DFT results

Mn6V2O11 in P-1 by r2SCAN+U → volume 14 Å³/atom
cubic nickel diphosphide by DFT-PBE → volume 14 Å³/atom [lab value: NiP2 (C2/c): volume = 14.50 Å³/atom (diffraction)]
K2Ga2GeAs4 in No. 72 by DFT-r2SCAN → volume 27 Å³/atom
LaRh2Sn in Cmcm by DFT-PBE → volume 21 Å³/atom
NaBiF4 (sodium bismuth fluoride) in No. 143 by r2SCAN+rVV10 → volume 13 Å³/atom
La2CBr2 in No. 72 by DFT-PBE → volume 30 Å³/atom
KMn2N2 in I4/mmm by DFT-r2SCAN → volume 15 Å³/atom
TlAs2O6 in No. 162 by r2SCAN+rVV10 → volume 13 Å³/atom
MnPdC in No. 160 by DFT-r2SCAN → volume 11 Å³/atom
PtAu5In4 in No. 156 by DFT-PBE → volume 21 Å³/atom
Si2P2S in Cc by HSEsol → volume 19 Å³/atom
KCuFe2O4 in No. 4 by DFT-r2SCAN → volume 15 Å³/atom